Calculated properties

With HSE12, we obtain for hexagonal diamond Si an atomic volume of 19.9 Å^3/atom. When Si (Fd-3m) is measured, the volume is 20.02 Å³/atom (298 K, diffraction).